cubic barium titanate (space group Pm-3m)
functional: LDA
mass density: 6.274 g/cm^3
mean NN distance: 2.140 Å
lattice parameter along the a axis: 3.952 Å
mean Ba–neighbor distance (12 nearest neighbors): 2.794 Å
measured: density 6.02 g/cm³ (cubic), a = 3.996 Å (cubic perovskite)

ordered CdSi₀.₅Ge₀.₅As₂ (space group I-4)
functional: r2SCAN
mass density: 5.265 g/cm^3
mean NN distance: 2.447 Å
lattice parameter along the a axis: 5.954 Å
c-axis lattice parameter: 11.13 Å
mean Si–neighbor distance (4 nearest neighbors): 2.366 Å
mean Ge–neighbor distance (4 nearest neighbors): 2.448 Å

Al3In2GaN6 (space group P1)
functional: PBE
mass density: 5.191 g/cm^3
mean NN distance: 1.956 Å
lattice parameter along the a axis: 5.289 Å
b lattice parameter: 5.686 Å
c-axis lattice parameter: 5.696 Å
mean Ga–neighbor distance (4 nearest neighbors): 1.973 Å

FeCoP (space group P-62m)
functional: PBEsol
mass density: 7.680 g/cm^3
mean NN distance: 2.187 Å
lattice parameter along the a axis: 5.648 Å
c-axis lattice parameter: 3.422 Å
mean Fe–neighbor distance (11 nearest neighbors): 2.512 Å

ordered Mg₀.₁₂₅Cd₀.₃₇₅Zn₀.₅O (space group P3m1)
functional: PBEsol
mass density: 5.818 g/cm^3
mean NN distance: 2.001 Å
lattice parameter along the a axis: 6.727 Å
c-axis lattice parameter: 5.470 Å
mean Cd–neighbor distance (4 nearest neighbors): 2.169 Å
mean Mg–neighbor distance (4 nearest neighbors): 1.959 Å

rhombohedral BiAlO₃ (space group R3c)
functional: PBEsol
mass density: 8.573 g/cm^3
mean NN distance: 1.974 Å
lattice parameter along the a axis: 5.363 Å
c-axis lattice parameter: 13.25 Å
mean Al–neighbor distance (6 nearest neighbors): 1.923 Å
measured: density 8.201 g/cm³ (perovskite, from unit-cell volume), a = 5.375, c = 13.391 Å (powder)

PdPtSi (space group P-62m)
functional: PBEsol
mass density: 12.80 g/cm^3
mean NN distance: 2.440 Å
lattice parameter along the a axis: 6.414 Å
c-axis lattice parameter: 3.601 Å
mean Pt–neighbor distance (4 nearest neighbors): 2.432 Å

MnCoFeNi₅ (space group P4/mmm)
functional: PBE
mass density: 8.561 g/cm^3
mean NN distance: 2.493 Å
lattice parameter along the a axis: 3.550 Å
c-axis lattice parameter: 7.129 Å
mean Ni–neighbor distance (12 nearest neighbors): 2.510 Å
mean Fe–neighbor distance (12 nearest neighbors): 2.533 Å

Al3AsSb2 (space group I-4m2)
functional: LDA
mass density: 4.209 g/cm^3
mean NN distance: 2.555 Å
mean Al–neighbor distance (4 nearest neighbors): 2.576 Å

FeCoPt₆Ni₄ (space group I4/mmm)
functional: PBEsol
mass density: 16.25 g/cm^3
mean NN distance: 2.611 Å
lattice parameter along the a axis: 3.781 Å
c-axis lattice parameter: 21.72 Å
mean Co–neighbor distance (12 nearest neighbors): 2.640 Å
mean Fe–neighbor distance (12 nearest neighbors): 2.640 Å

ordered CdAl₁.₅In₀.₅O₄ (space group R-3m)
functional: PBE
mass density: 5.579 g/cm^3
mean NN distance: 2.004 Å
lattice parameter along the a axis: 6.019 Å
c-axis lattice parameter: 15.61 Å
mean In–neighbor distance (6 nearest neighbors): 2.185 Å
mean Al–neighbor distance (6 nearest neighbors): 1.967 Å

ordered Sn₀.₅Si₀.₅ (space group I-4m2)
functional: PBE
mass density: 5.570 g/cm^3
mean NN distance: 2.787 Å
mean Sn–neighbor distance (6 nearest neighbors): 2.873 Å
mean Si–neighbor distance (6 nearest neighbors): 2.873 Å

Mg₂TiSiO₆ (space group R3)
functional: PBEsol
mass density: 3.942 g/cm^3
mean NN distance: 1.857 Å
lattice parameter along the a axis: 4.959 Å
c-axis lattice parameter: 13.09 Å
mean Si–neighbor distance (6 nearest neighbors): 1.814 Å
mean Ti–neighbor distance (6 nearest neighbors): 1.971 Å

ordered LiZnAs₀.₇₅P₀.₂₅ (space group P-43m)
functional: PBE
mass density: 4.372 g/cm^3
mean NN distance: 2.537 Å
lattice parameter along the a axis: 5.915 Å
mean P–neighbor distance (8 nearest neighbors): 2.527 Å
mean As–neighbor distance (8 nearest neighbors): 2.573 Å

AuZn (space group R-3m)
functional: PBEsol
remark: doubtful
mass density: 13.96 g/cm^3

Y₃AlF₁₂ (space group Im-3m)
functional: r2SCAN
mass density: 2.946 g/cm^3
mean NN distance: 1.997 Å
lattice parameter along the a axis: 8.378 Å
mean Y–neighbor distance (6 nearest neighbors): 2.169 Å
mean Al–neighbor distance (6 nearest neighbors): 1.872 Å